Relaxed structures from a DFT study of Ni on Nb's site in LiNbO3 (R3c)

They can include metastable forms and reference structures, such as a clean host or a free molecule. Learned potentials proposed many of the starting structures, and made any amorphous part.

A periodic cell (Li38Nb37NiO114, charge +2, atomic moments summing to 0.8 μB), relaxed in r2SCAN with forces of up to 0.13 eV/Å left:
190
Lattice="7.7065 10.3818 4.6279 12.8441 -1.4831 -4.6279 -5.1376 11.8649 -4.6279" pbc="T T T"
O 8.446 8.975 -7.794
O 6.16 10.446 -7.699
O 8.494 11.601 -7.694
Li 10.298 8.826 -7.053
Li 5.119 8.926 -6.954
Li 7.748 13.359 -7.035
Ni 7.697 10.235 -6.698
Nb 10.265 5.944 -6.245
Nb 2.552 10.386 -6.247
Nb 10.269 14.843 -6.246
O 6.828 9.03 -5.595
O 12.138 3.027 -5.363
O 9.284 4.594 -5.357
O 6.831 5.757 -5.352
O 4.498 7.509 -5.39
O 9.577 7.556 -5.414
O 1.576 9.02 -5.353
O 11.699 9.106 -5.384
O -0.897 10.211 -5.362
O 4.259 10.217 -5.384
O 1.864 11.915 -5.358
O 12.144 11.952 -5.355
O 4.112 13.438 -5.359
O 9.239 13.455 -5.371
O 6.805 14.491 -5.382
O 11.932 14.65 -5.367
O 9.568 16.362 -5.353
O 11.837 17.9 -5.365
O 11.929 5.778 -5.348
O 8.923 10.572 -5.319
O 7.67 11.163 -5.107
Li 10.26 2.977 -4.637
Li 2.566 7.405 -4.635
Li 7.736 7.44 -4.641
Li 12.85 7.433 -4.647
Li -0.027 11.866 -4.635
Li 10.326 11.976 -4.552
Li 7.677 16.32 -4.648
Li 12.823 16.306 -4.637
Li 4.944 11.848 -4.496
Nb 15.394 17.762 -3.974
Nb 10.279 -0.022 -3.941
Nb 7.698 4.444 -3.913
Nb 12.816 4.447 -3.918
Nb 10.279 8.815 -3.891
Nb 0.007 8.917 -3.919
Nb 5.073 8.903 -3.942
Nb -2.624 13.319 -3.93
Nb 2.524 13.357 -3.926
Nb 7.791 13.43 -3.885
Nb 12.86 13.356 -3.912
Nb 10.284 17.784 -3.905
O 6.055 13.091 -3.156
O 8.608 -0.194 -3.055
O 8.712 3.061 -3.054
O 13.82 3.089 -3.051
O 3.249 6.01 -3.055
O 6.145 7.563 -3.117
O -1.675 8.71 -3.058
O 3.454 8.739 -3.05
O 8.559 8.727 -3.093
O 13.697 8.7 -3.074
O 5.797 10.436 -3.088
O 10.891 10.445 -3.11
O 16.087 10.428 -3.052
O 3.528 11.996 -3.052
O 16.314 13.156 -3.057
O 3.237 14.886 -3.052
O 13.544 14.917 -3.053
O 0.984 16.438 -3.059
O 6.153 16.416 -3.07
O 16.4 16.44 -3.057
O 3.46 17.612 -3.059
O 5.8 1.534 -3.045
O 10.983 1.475 -3.026
O 3.55 3.086 -3.038
O 11.158 4.238 -3.028
O 6.03 4.261 -3.043
O 8.4 5.973 -3.04
O 13.507 5.988 -3.04
O 0.99 7.545 -3.046
O 11.221 7.503 -3.015
O 0.654 10.457 -3.023
O -1.644 11.975 -3.039
O 8.717 12.037 -2.991
O 13.839 11.99 -3.044
O 0.839 13.175 -3.047
O 11.182 13.18 -3.045
O -1.953 14.854 -3.037
O 8.44 14.911 -3.015
O 11.285 16.429 -3.038
O 8.602 17.618 -3.032
O 13.759 17.664 -3.03
O 10.957 19.327 -3.038
Li 7.685 1.471 -2.322
Li -0.019 5.938 -2.309
Li 5.135 5.941 -2.334
Li 10.259 5.882 -2.265
Li 15.406 5.915 -2.312
Li 2.544 10.4 -2.289
Li 7.695 10.39 -2.349
Li 12.826 10.376 -2.334
Li -0.037 14.849 -2.315
Li 5.15 14.809 -2.348
Li 10.321 14.84 -2.259
Li 15.429 14.821 -2.306
Li 7.709 19.293 -2.317
Nb 10.243 2.921 -1.618
Nb -0.033 2.968 -1.624
Nb 5.104 2.952 -1.606
Nb 2.544 7.39 -1.599
Nb 7.693 7.419 -1.627
Nb 12.878 7.407 -1.586
Nb 17.967 7.394 -1.627
Nb -0.027 11.904 -1.611
Nb 5.144 11.858 -1.622
Nb 10.273 11.855 -1.594
Nb 15.419 11.851 -1.606
Nb 2.574 16.304 -1.625
Nb 12.87 16.302 -1.607
Nb 7.693 16.359 -1.582
Nb 5.14 20.76 -1.627
O 1.873 0.062 -0.774
O 6.684 6.058 -0.762
O 1.879 8.961 -0.751
O 7.015 8.959 -0.754
O 19.533 10.485 -0.769
O 6.814 11.684 -0.755
O 11.975 11.67 -0.759
O 4.473 13.421 -0.779
O 1.668 20.565 -0.779
O 4.109 1.603 -0.708
O 1.624 2.773 -0.705
O 6.794 2.781 -0.736
O 4.429 4.497 -0.734
O 9.617 4.464 -0.722
O 1.555 6.043 -0.727
O 11.85 6.048 -0.74
O 4.23 7.238 -0.744
O 9.364 7.215 -0.74
O 14.537 7.242 -0.718
O 12.155 8.949 -0.749
O 17.3 8.931 -0.725
O 4.124 10.519 -0.741
O 9.289 10.49 -0.733
O 14.433 10.491 -0.735
O 1.621 11.685 -0.718
O 17.096 11.672 -0.713
O 9.616 13.411 -0.716
O 14.745 13.402 -0.736
O 1.574 14.956 -0.736
O 6.718 14.957 -0.748
O 11.862 14.974 -0.719
O 4.24 16.149 -0.738
O 9.374 16.144 -0.72
O 1.871 17.856 -0.74
O 6.997 17.881 -0.725
O 4.148 19.399 -0.744
Li 2.539 4.428 0.011
Li 7.697 4.455 -0.015
Li 5.128 8.9 -0.013
Li 10.268 8.883 -0.001
Li 15.423 8.895 0.016
Li 2.579 13.343 -0.001
Li 7.708 13.346 -0.004
Li 12.848 13.342 0.004
Li 5.131 17.812 0.015
Nb 5.125 5.923 0.686
Nb 10.282 5.929 0.705
Nb 2.553 10.368 0.706
Nb 7.696 10.374 0.694
Nb 12.839 10.376 0.691
Nb 5.137 14.84 0.689
Nb 10.26 14.835 0.717
O 3.444 5.729 1.583
O 5.798 7.464 1.561
O 10.963 7.467 1.574
O 3.537 9.008 1.576
O 8.695 9.015 1.566
O 13.846 9.018 1.576
O 6.015 10.189 1.562
O 11.166 10.192 1.565
O 8.372 11.923 1.569
O 6.125 13.471 1.559
O 8.592 14.659 1.592
O 5.804 16.383 1.591
Li 7.695 7.418 2.28
Li 10.252 11.849 2.308
Li 5.139 11.852 2.297
Li 7.693 10.367 4.513

A periodic cell (Li38Nb37NiO114, charge -4, atomic moments summing to 2.9 μB), relaxed in r2SCAN:
190
Lattice="7.7065 10.3818 4.6279 12.8441 -1.4831 -4.6279 -5.1376 11.8649 -4.6279" pbc="T T T"
Li 7.708 10.378 -9.086
O 8.385 8.922 -7.655
O 6.112 10.521 -7.663
O 8.63 11.688 -7.662
Li 5.252 8.919 -6.908
Li 10.202 8.974 -6.905
Li 7.678 13.23 -6.902
Ni 7.71 10.375 -6.352
Nb 2.569 10.379 -6.255
Nb 10.272 14.823 -6.255
Nb 10.265 5.937 -6.25
O 12.17 3.007 -5.373
O 9.278 4.547 -5.368
O 11.942 5.731 -5.361
O 6.798 5.752 -5.377
O 4.42 7.447 -5.36
O 1.577 9.018 -5.375
O 11.891 8.998 -5.362
O -0.913 10.181 -5.356
O 1.876 11.927 -5.375
O 12.17 11.902 -5.381
O 4.153 13.478 -5.379
O 11.967 14.644 -5.373
O 9.599 16.368 -5.375
O 11.856 17.925 -5.383
O 9.591 7.431 -5.325
O 6.649 8.998 -5.327
O 9.434 10.15 -5.323
O 4.21 10.221 -5.333
O 7.046 11.981 -5.329
O 9.319 13.483 -5.323
O 6.796 14.688 -5.338
Li 7.694 7.448 -4.682
Li 10.254 11.831 -4.679
Li 5.18 11.858 -4.688
Li 10.29 2.963 -4.615
Li 2.587 7.44 -4.604
Li 12.811 7.408 -4.605
Li -0.009 11.848 -4.624
Li 7.725 16.283 -4.604
Li 12.842 16.321 -4.623
Nb 12.903 4.454 -3.967
Nb -0.023 8.858 -3.969
Nb 5.289 8.91 -4.014
Nb 10.193 9.019 -4.01
Nb 7.652 13.211 -4.026
Nb 10.254 17.834 -3.966
Nb 10.29 -0.026 -3.898
Nb 7.709 4.454 -3.948
Nb -2.594 13.342 -3.901
Nb 2.584 13.338 -3.947
Nb 12.838 13.342 -3.946
Nb 15.441 17.816 -3.904
O 8.581 -0.167 -3.056
O 5.842 1.547 -3.051
O 10.961 1.55 -3.052
O 3.567 3.071 -3.057
O 8.689 3.088 -3.06
O 13.85 3.065 -3.051
O 6.027 4.271 -3.063
O 11.197 4.26 -3.06
O 13.55 5.983 -3.056
O 0.983 7.519 -3.055
O 11.316 7.554 -3.061
O 3.458 8.665 -3.064
O 0.68 10.418 -3.074
O 16.108 10.442 -3.055
O -1.564 11.975 -3.055
O 13.839 11.977 -3.065
O 0.903 13.17 -3.069
O 16.296 13.179 -3.058
O -1.863 14.896 -3.055
O 3.263 14.882 -3.06
O 8.353 14.916 -3.056
O 13.53 14.873 -3.065
O 0.992 16.419 -3.058
O 11.255 16.447 -3.075
O 3.451 17.616 -3.061
O 8.596 17.635 -3.062
O 13.727 17.596 -3.053
O 10.971 19.349 -3.058
O 3.262 5.949 -3.032
O 8.4 5.978 -3.046
O 6.132 7.501 -3.017
O -1.684 8.704 -3.039
O 8.593 8.715 -3.017
O 13.765 8.743 -3.035
O 5.821 10.439 -3.012
O 10.992 10.453 -3.016
O 3.545 11.975 -3.046
O 8.704 11.967 -3.003
O 6.008 13.164 -2.999
O 11.182 13.178 -3.039
O 6.096 16.441 -3.032
O 16.405 16.398 -3.037
Li 10.299 5.959 -2.362
Li 2.591 10.343 -2.358
Li 10.243 14.828 -2.359
Li 7.721 1.49 -2.314
Li 0.023 5.929 -2.302
Li 5.146 5.924 -2.306
Li 15.408 5.948 -2.3
Li 7.706 10.378 -2.308
Li 12.848 10.39 -2.297
Li 0.006 14.815 -2.316
Li 5.137 14.819 -2.305
Li 15.402 14.828 -2.31
Li 7.696 19.265 -2.303
Nb 12.764 7.426 -1.669
Nb 2.619 7.48 -1.676
Nb 7.746 16.23 -1.668
Nb 0.01 2.949 -1.616
Nb 5.145 2.959 -1.616
Nb 10.298 2.994 -1.637
Nb 7.706 7.406 -1.621
Nb 17.999 7.438 -1.617
Nb 0.012 11.83 -1.636
Nb 5.141 11.878 -1.624
Nb 10.263 11.864 -1.638
Nb 15.424 11.86 -1.619
Nb 2.568 16.311 -1.618
Nb 12.82 16.327 -1.638
Nb 5.108 20.763 -1.623
O 4.164 1.598 -0.753
O 9.577 4.522 -0.752
O 1.58 6.07 -0.754
O 14.502 7.223 -0.76
O 1.693 11.69 -0.751
O 17.093 11.703 -0.754
O 1.589 14.933 -0.75
O 11.848 14.935 -0.753
O 1.874 17.833 -0.75
O 7.048 17.835 -0.756
O 1.882 0.059 -0.725
O 1.692 2.788 -0.74
O 6.826 2.8 -0.746
O 4.459 4.507 -0.742
O 6.728 6.035 -0.727
O 11.849 6.037 -0.733
O 4.257 7.234 -0.723
O 9.387 7.244 -0.738
O 7.023 8.942 -0.719
O 1.874 8.96 -0.731
O 12.159 8.957 -0.717
O 17.289 8.968 -0.74
O 4.143 10.493 -0.74
O 9.288 10.489 -0.7
O 14.425 10.501 -0.74
O 19.565 10.498 -0.724
O 6.794 11.681 -0.698
O 11.952 11.676 -0.705
O 4.433 13.405 -0.722
O 9.585 13.404 -0.736
O 14.717 13.399 -0.745
O 6.711 14.938 -0.722
O 4.252 16.131 -0.741
O 9.401 16.138 -0.731
O 4.138 19.372 -0.722
O 1.671 20.58 -0.708
Li 7.712 4.443 0.006
Li 2.582 4.465 -0.016
Li 5.143 8.906 0.006
Li 10.276 8.895 0.018
Li 15.391 8.895 -0.015
Li 2.564 13.343 0.006
Li 7.71 13.339 0.006
Li 12.843 13.343 -0.005
Li 5.155 17.774 -0.009
Nb 5.141 5.935 0.7
Nb 10.274 5.927 0.69
Nb 2.58 10.378 0.685
Nb 7.732 10.38 0.68
Nb 12.836 10.395 0.697
Nb 5.141 14.823 0.701
Nb 10.283 14.819 0.687
O 3.469 5.769 1.573
O 5.839 7.463 1.585
O 10.952 7.473 1.571
O 3.569 9.016 1.57
O 8.69 8.991 1.608
O 13.825 9.013 1.571
O 6.035 10.189 1.601
O 11.173 10.204 1.606
O 8.405 11.917 1.587
O 6.125 13.454 1.585
O 8.6 14.639 1.569
O 5.836 16.352 1.575
Li 7.709 7.396 2.347
Li 5.138 11.856 2.33
Li 10.289 11.865 2.339

A periodic cell (Li16Nb15NiO48, charge +1), relaxed in r2SCAN with forces of up to 0.52 eV/Å left:
80
Lattice="-5.1376 -8.8986 0 -10.2753 0 0 -5.1376 -2.9662 -9.2559" pbc="T T T"
Li -12.832 -7.373 -9.219
Li -7.706 -7.427 -9.23
Li -10.186 -3.044 -9.241
Nb -17.695 -10.381 -8.739
Nb -12.849 -10.36 -8.509
Nb -15.45 -5.91 -8.539
Nb -10.27 -5.95 -8.527
O -14.525 -10.551 -7.657
O -14.435 -7.262 -7.651
O -11.973 -6.099 -7.675
O -6.865 -6.146 -7.713
O -11.803 -2.889 -7.706
O -17.317 -8.878 -7.648
O -12.169 -8.822 -7.638
O -9.323 -7.33 -7.637
O -9.587 -4.411 -7.647
O -14.924 -4.331 -7.603
O -6.747 -2.824 -7.585
O -9.136 -10.726 -7.128
Li -12.934 -4.391 -6.99
Li -15.407 -8.877 -6.899
Li -7.692 -4.465 -6.942
Li -10.319 -8.902 -6.794
Ni -5.318 -2.935 -6.419
Nb -12.87 -7.368 -6.243
Nb -7.708 -7.425 -6.231
Nb -10.309 -2.966 -6.225
O -13.828 -2.587 -5.975
O -11.005 -10.366 -5.374
O -16.103 -10.309 -5.362
O -13.855 -8.729 -5.352
O -16.307 -7.578 -5.352
O -8.36 -5.854 -5.372
O -13.541 -5.753 -5.384
O -8.716 -8.723 -5.303
O -11.21 -7.595 -5.342
O -11.353 -4.301 -5.33
O -6.12 -4.217 -5.348
O -8.655 -3.141 -5.319
Li -12.863 -10.386 -4.67
Li -10.183 -5.984 -4.673
Li -15.389 -5.869 -4.671
Li -7.689 -10.278 -4.582
Nb -10.331 -9.001 -3.964
Nb -7.553 -4.408 -4.032
Nb -15.412 -8.888 -3.916
Nb -12.787 -4.59 -3.841
O -6.826 -9.094 -3.053
O -9.382 -4.657 -3.078
O -4.233 -4.628 -3.051
O -12.223 -2.92 -3.13
O -11.999 -9.103 -3.034
O -14.722 -7.353 -3.023
O -9.642 -7.416 -3.036
O -6.697 -5.814 -3.044
O -7.064 -2.917 -2.98
O -4.163 -1.398 -3.033
O -9.305 -1.346 -3.016
O -11.891 -5.907 -2.936
Li -12.877 -7.497 -2.357
Li -7.716 -7.468 -2.365
Li -5.145 -3 -2.296
Li -10.291 -2.941 -2.347
Nb -10.097 -5.844 -1.712
Nb -5.167 -5.953 -1.592
Nb -7.712 -1.491 -1.585
Nb -2.603 -1.507 -1.625
O -11.18 -1.732 -0.784
O -8.34 -8.861 -0.698
O -13.554 -8.84 -0.652
O -11.159 -7.341 -0.721
O -6.09 -7.322 -0.666
O -8.523 -6.11 -0.724
O -10.942 -4.459 -0.719
O -5.821 -4.403 -0.725
O -3.575 -2.865 -0.719
O -8.72 -2.826 -0.678
O -6.04 -1.67 -0.714
O -13.771 -6.171 -0.635
Li -10.327 -0.102 -0.067

A periodic cell (Li16Nb15NiO48, charge +3), relaxed in r2SCAN with forces of up to 0.41 eV/Å left:
80
Lattice="-5.1376 -8.8986 0 -10.2753 0 0 -5.1376 -2.9662 -9.2559" pbc="T T T"
Li -7.74 -7.408 -9.217
Li -12.818 -7.345 -9.221
Li -10.158 -3.066 -9.23
Nb -17.677 -10.36 -8.759
Nb -12.859 -10.338 -8.516
Nb -15.452 -5.903 -8.536
Nb -10.277 -5.947 -8.543
O -14.527 -10.551 -7.662
O -11.964 -6.129 -7.669
O -6.847 -6.137 -7.686
O -9.62 -4.399 -7.657
O -11.851 -2.878 -7.672
O -17.319 -8.877 -7.644
O -12.152 -8.841 -7.616
O -14.429 -7.251 -7.644
O -9.3 -7.309 -7.648
O -14.899 -4.323 -7.59
O -6.753 -2.875 -7.609
O -9.22 -10.74 -7.116
Li -7.769 -4.487 -6.967
Li -12.899 -4.448 -7.016
Li -15.404 -8.881 -6.884
Li -10.305 -8.799 -6.821
Ni -5.402 -3.031 -6.42
Nb -12.878 -7.378 -6.235
Nb -7.706 -7.425 -6.231
Nb -10.313 -2.966 -6.23
O -13.929 -2.533 -6.005
O -11.066 -10.519 -5.403
O -16.097 -10.321 -5.353
O -13.861 -8.739 -5.353
O -8.355 -5.856 -5.358
O -13.516 -5.77 -5.367
O -6.11 -4.292 -5.365
O -8.629 -3.166 -5.35
O -8.751 -8.742 -5.336
O -16.317 -7.601 -5.348
O -11.201 -7.65 -5.333
O -11.364 -4.298 -5.332
Li -10.211 -5.962 -4.73
Li -7.762 -1.491 -4.65
Li -7.673 -10.269 -4.564
Li -15.371 -5.92 -4.644
Nb -7.632 -4.425 -3.971
Nb -15.413 -8.887 -3.911
Nb -10.26 -8.892 -3.898
Nb -12.761 -4.603 -3.822
O -6.827 -9.1 -3.052
O -9.389 -4.633 -3.057
O -4.234 -4.629 -3.073
O -12.215 -2.924 -3.118
O -4.149 -1.399 -3.068
O -11.951 -9.108 -3.047
O -9.579 -7.39 -3.005
O -14.735 -7.343 -3.028
O -6.703 -5.797 -3.041
O -7.036 -2.904 -3.024
O -9.275 -1.337 -3.028
O -11.857 -5.919 -2.921
Li -12.889 -7.507 -2.414
Li -10.292 -2.888 -2.358
Li -7.659 -7.461 -2.33
Li -5.13 -2.993 -2.326
Nb -10.119 -5.8 -1.659
Nb -5.148 -5.943 -1.586
Nb -7.7 -1.48 -1.591
Nb -2.598 -1.509 -1.626
O -11.176 -1.733 -0.772
O -8.325 -8.859 -0.685
O -13.529 -8.827 -0.664
O -11.117 -7.34 -0.709
O -6.097 -7.302 -0.668
O -8.536 -6.082 -0.689
O -10.97 -4.446 -0.692
O -5.818 -4.394 -0.736
O -3.576 -2.858 -0.728
O -8.716 -2.815 -0.687
O -6.035 -1.664 -0.716
O -13.761 -6.168 -0.628
Li -10.311 -0.078 -0.134

A periodic cell (Li16Nb15NiO48, charge +3), relaxed in r2SCAN with forces of up to 0.75 eV/Å left:
80
Lattice="-5.1376 -8.8986 0 -10.2753 0 0 -5.1376 -2.9662 -9.2559" pbc="T T T"
Li -7.905 -7.489 -9.254
Li -12.816 -7.395 -9.187
Li -10.155 -3.03 -9.245
Nb -17.694 -10.369 -8.768
Nb -15.559 -6.223 -8.808
Nb -10.281 -5.896 -8.55
Nb -12.791 -10.415 -8.453
O -9.385 -11.248 -7.681
O -14.518 -10.559 -7.654
O -17.336 -8.865 -7.672
O -9.256 -7.255 -7.675
O -14.415 -7.245 -7.684
O -11.947 -6.114 -7.657
O -9.605 -4.375 -7.652
O -11.854 -2.845 -7.658
O -12.15 -8.837 -7.634
O -6.75 -6.053 -7.617
O -14.519 -3.761 -7.517
O -6.725 -2.809 -7.397
Li -15.396 -8.897 -6.886
Li -10.344 -8.676 -6.851
Li -12.7 -4.452 -6.9
Li -7.702 -4.459 -6.947
Nb -12.885 -7.376 -6.229
Nb -7.702 -7.406 -6.24
Nb -10.287 -2.924 -6.23
Ni -5.25 -2.911 -6.157
O -13.864 -8.751 -5.367
O -8.742 -8.776 -5.409
O -13.559 -5.818 -5.371
O -11.359 -4.275 -5.367
O -16.112 -10.299 -5.349
O -10.996 -10.344 -5.323
O -16.315 -7.592 -5.35
O -11.198 -7.595 -5.346
O -8.361 -5.852 -5.342
O -6.063 -4.255 -5.286
O -8.654 -3.158 -5.296
O -3.716 -3.047 -5.195
Li -10.308 -5.907 -4.835
Li -12.915 -10.379 -4.665
Li -7.723 -10.348 -4.669
Li -15.39 -5.923 -4.643
Nb -10.3 -8.982 -3.98
Nb -7.631 -4.431 -3.976
Nb -15.423 -8.873 -3.92
Nb -12.867 -4.468 -3.903
O -9.532 -7.383 -3.05
O -12.175 -2.908 -3.058
O -11.943 -9.064 -3.048
O -6.804 -9.102 -3.014
O -14.756 -7.344 -3.019
O -11.858 -5.815 -3.035
O -6.738 -5.816 -3.016
O -4.248 -4.659 -2.978
O -9.369 -4.581 -2.995
O -7.014 -2.898 -3.03
O -4.139 -1.353 -3.023
O -9.254 -1.331 -3.049
Li -10.274 -2.899 -2.615
Li -12.871 -7.433 -2.485
Li -7.634 -7.489 -2.283
Li -5.123 -2.976 -2.301
Nb -10.077 -5.989 -1.819
Nb -5.192 -5.935 -1.581
Nb -7.7 -1.488 -1.616
Nb -2.559 -1.504 -1.599
O -11.164 -7.356 -0.755
O -8.313 -8.874 -0.657
O -13.496 -8.833 -0.747
O -6.152 -7.317 -0.665
O -8.603 -6.12 -0.685
O -11.088 -4.551 -0.7
O -5.837 -4.398 -0.704
O -3.568 -2.857 -0.734
O -11.144 -1.691 -0.69
O -6.021 -1.656 -0.73
O -13.825 -6.2 -0.601
O -8.725 -2.789 -0.644
Li -15.395 -8.916 -0.275

A periodic cell (Li16Nb15NiO48, charge +3), relaxed in HSE06 with forces of up to 0.37 eV/Å left:
80
Lattice="-5.1376 -8.8986 0 -10.2753 0 0 -5.1376 -2.9662 -9.2559" pbc="T T T"
Li -12.825 -7.332 -9.249
Li -10.243 -2.983 -9.241
Nb -17.988 -10.382 -8.564
Nb -15.453 -5.965 -8.587
Nb -10.276 -5.905 -8.575
Nb -12.814 -10.371 -8.545
O -14.642 -4.316 -7.869
O -9.451 -10.6 -7.72
O -14.4 -7.197 -7.657
O -9.227 -7.184 -7.677
O -11.891 -6.214 -7.664
O -9.707 -4.39 -7.655
O -6.62 -2.878 -7.719
O -14.436 -10.64 -7.643
O -17.414 -8.853 -7.65
O -12.168 -8.933 -7.584
O -6.719 -6.06 -7.575
O -11.907 -2.771 -7.624
Li -10.223 -8.785 -7.109
Li -12.766 -4.542 -7.078
Li -7.789 -4.406 -7.002
Li -15.412 -8.891 -6.922
Ni -5.071 -3.061 -6.848
Nb -12.859 -7.425 -6.221
Nb -7.72 -7.407 -6.229
Nb -10.301 -2.932 -6.23
O -16.06 -10.326 -5.356
O -13.877 -8.72 -5.36
O -8.808 -8.703 -5.359
O -16.38 -7.631 -5.351
O -11.383 -4.233 -5.36
O -5.8 -4.059 -5.398
O -3.853 -3.064 -5.367
O -11.207 -7.699 -5.321
O -13.438 -5.884 -5.339
O -8.296 -5.833 -5.343
O -8.659 -3.216 -5.34
Li -10.306 -5.888 -4.86
O -5.177 -2.898 -4.888
Li -7.702 -10.277 -4.565
Li -15.328 -5.975 -4.545
Li -7.944 -1.492 -4.503
Nb -15.441 -8.869 -3.91
Nb -10.197 -8.706 -3.815
Nb -12.783 -4.546 -3.849
Nb -7.856 -4.45 -3.844
O -11.869 -9.149 -3.127
O -6.718 -5.702 -3.079
O -4.2 -4.687 -3.056
O -12.268 -2.933 -3.088
O -7.119 -2.905 -3.085
O -4.138 -1.255 -3.076
O -6.798 -9.113 -3.048
O -14.806 -7.356 -3.044
O -9.288 -1.278 -3.038
O -9.555 -7.284 -2.91
O -11.828 -5.81 -2.948
O -9.419 -4.616 -2.937
Li -5.148 -2.957 -2.352
Li -12.906 -7.475 -2.325
Li -7.597 -7.408 -2.293
Li -10.336 -2.852 -2.336
Nb -5.149 -5.887 -1.61
Nb -7.694 -1.484 -1.617
Nb -2.608 -1.478 -1.613
Nb -10.269 -5.917 -1.48
O -13.433 -8.81 -0.796
O -6.192 -7.217 -0.771
O -11.23 -1.737 -0.78
O -8.334 -8.866 -0.7
O -13.819 -6.14 -0.694
O -5.796 -4.389 -0.733
O -8.705 -2.766 -0.721
O -3.603 -2.798 -0.746
O -6.071 -1.682 -0.727
O -11.263 -7.239 -0.639
O -8.65 -6.1 -0.597
O -10.966 -4.397 -0.635
Li -15.41 -8.902 -0.295
Li -2.665 -4.461 -0.015

A periodic cell (Li16Nb15NiO48, charge +2, net moment 1 μB), relaxed in HSE06 with forces of up to 0.12 eV/Å left:
80
Lattice="-5.1376 -8.8986 0 -10.2753 0 0 -5.1376 -2.9662 -9.2559" pbc="T T T"
Li -12.82 -7.379 -9.253
Li -10.265 -2.98 -9.252
Li -7.753 -7.432 -9.248
Nb -15.406 -5.933 -8.556
Nb -10.267 -5.927 -8.565
Nb -18.026 -10.401 -8.541
Nb -12.815 -10.403 -8.512
O -14.694 -4.372 -7.765
O -9.442 -10.656 -7.711
O -14.398 -7.227 -7.654
O -9.245 -7.22 -7.67
O -11.895 -6.206 -7.67
O -9.702 -4.405 -7.653
O -6.672 -2.852 -7.666
O -14.472 -10.624 -7.646
O -17.407 -8.874 -7.646
O -12.184 -8.914 -7.6
O -6.731 -6.096 -7.61
O -11.901 -2.791 -7.642
Li -10.225 -8.844 -7.07
Li -12.78 -4.548 -7.084
Li -7.774 -4.412 -6.979
Li -15.411 -8.9 -6.947
Ni -5.119 -3.066 -6.681
Nb -12.851 -7.426 -6.229
Nb -7.693 -7.404 -6.241
Nb -10.309 -2.931 -6.237
O -5.953 -4.299 -5.596
O -16.055 -10.319 -5.359
O -13.441 -5.854 -5.364
O -8.326 -5.855 -5.356
O -11.414 -4.209 -5.357
O -13.859 -8.719 -5.349
O -8.742 -8.679 -5.332
O -11.211 -7.725 -5.335
O -16.357 -7.623 -5.346
O -8.681 -3.211 -5.344
O -3.925 -2.724 -5.332
O -5.141 -2.094 -5.152
Li -10.292 -5.908 -4.736
Li -7.638 -10.252 -4.564
Li -15.344 -5.925 -4.612
Li -7.919 -1.51 -4.509
Nb -15.42 -8.865 -3.908
Nb -10.188 -8.794 -3.853
Nb -12.802 -4.541 -3.85
Nb -7.83 -4.474 -3.886
O -11.867 -9.188 -3.132
O -6.722 -5.732 -3.079
O -4.232 -4.669 -3.085
O -12.261 -2.94 -3.073
O -7.103 -2.941 -3.101
O -9.275 -1.297 -3.054
O -6.77 -9.116 -3.034
O -14.778 -7.358 -3.038
O -9.61 -7.33 -2.953
O -11.852 -5.805 -2.968
O -9.403 -4.658 -2.986
O -4.101 -1.245 -2.98
Li -5.145 -2.963 -2.405
Li -12.875 -7.486 -2.303
Li -7.634 -7.42 -2.283
Li -10.316 -2.896 -2.326
Nb -5.155 -5.909 -1.612
Nb -7.69 -1.506 -1.627
Nb -2.582 -1.488 -1.581
Nb -10.272 -5.932 -1.478
O -13.438 -8.849 -0.788
O -6.184 -7.221 -0.752
O -11.194 -1.727 -0.757
O -8.319 -8.869 -0.679
O -11.281 -7.253 -0.662
O -13.82 -6.155 -0.695
O -10.946 -4.411 -0.661
O -5.783 -4.401 -0.737
O -8.698 -2.801 -0.735
O -3.57 -2.808 -0.713
O -6.069 -1.704 -0.731
O -8.647 -6.124 -0.63
Li -15.408 -8.903 -0.167

A periodic cell (Li16Nb15NiO48, charge +1), relaxed in HSE06 with forces of up to 0.18 eV/Å left:
80
Lattice="-5.1376 -8.8986 0 -10.2753 0 0 -5.1376 -2.9662 -9.2559" pbc="T T T"
Nb -10.249 -5.932 -8.552
Nb -18.044 -10.407 -8.546
Nb -12.834 -10.399 -8.519
Nb -15.415 -5.937 -8.548
O -9.424 -10.711 -7.685
O -14.495 -10.606 -7.664
O -9.272 -7.253 -7.669
O -14.393 -7.238 -7.654
O -11.895 -6.201 -7.671
O -6.766 -6.189 -7.684
O -6.725 -2.855 -7.666
O -11.885 -2.806 -7.687
O -17.404 -8.897 -7.648
O -12.182 -8.922 -7.59
O -14.795 -4.423 -7.633
O -9.676 -4.426 -7.632
Li -12.805 -4.528 -7.08
Li -15.432 -8.897 -6.969
Li -10.211 -8.913 -7.03
Li -7.684 -4.477 -6.946
Ni -5.255 -3.085 -6.576
Nb -12.841 -7.421 -6.232
Nb -7.703 -7.418 -6.243
Nb -10.317 -2.919 -6.247
O -6.217 -4.287 -5.504
O -16.067 -10.302 -5.37
O -8.358 -5.901 -5.388
O -13.452 -5.847 -5.365
O -11.45 -4.182 -5.375
O -13.851 -8.708 -5.346
O -8.729 -8.721 -5.333
O -11.21 -7.719 -5.329
O -16.356 -7.613 -5.348
O -8.737 -3.163 -5.314
O -4.091 -2.713 -5.237
O -5.247 -1.942 -5.177
Li -5.139 -5.833 -4.756
Li -10.219 -5.853 -4.659
Li -7.653 -10.285 -4.595
Li -7.9 -1.495 -4.506
Nb -7.631 -4.437 -4.006
Nb -15.413 -8.856 -3.906
Nb -10.185 -8.816 -3.861
Nb -12.797 -4.549 -3.853
O -11.869 -9.177 -3.122
O -6.671 -5.75 -3.085
O -9.307 -4.715 -3.066
O -4.198 -4.672 -3.051
O -12.255 -2.933 -3.083
O -7.087 -2.929 -3.059
O -6.761 -9.103 -3.024
O -14.752 -7.377 -3.017
O -9.584 -7.365 -2.959
O -11.824 -5.807 -3.002
O -9.277 -1.299 -3.048
O -4.106 -1.254 -2.963
Li -10.249 -2.974 -2.404
Li -5.12 -2.961 -2.393
Li -12.821 -7.474 -2.281
Li -7.63 -7.397 -2.308
Nb -5.15 -5.917 -1.615
Nb -7.685 -1.504 -1.616
Nb -2.562 -1.486 -1.581
Nb -10.209 -5.893 -1.546
O -13.449 -8.849 -0.775
O -8.322 -8.869 -0.689
O -11.267 -7.201 -0.713
O -6.167 -7.226 -0.733
O -13.811 -6.151 -0.69
O -10.905 -4.386 -0.723
O -5.774 -4.401 -0.743
O -8.685 -2.78 -0.701
O -3.551 -2.805 -0.704
O -11.187 -1.706 -0.727
O -6.064 -1.694 -0.724
O -8.611 -6.114 -0.643
Li -15.407 -8.891 -0.082
Li -10.288 -8.873 -0.03
Li -12.843 -4.477 -0.003
Li -7.671 -4.412 -0.008
